Calculated properties

Task: estimate the r2SCAN result for barium zinc niobate (Ba3ZnNb2O9) (space group P-3m1, #164).
Answer: V/N 13.8 Å3/atom

In experiments on V4O7 (P-1), the volume is 9.82 Å³/atom (diffraction).
Q: What does r2SCANh give for tetravanadium heptoxide (V4O7) (space group P-1, #2)?
A: The V/N is 10.0 Å3/atom.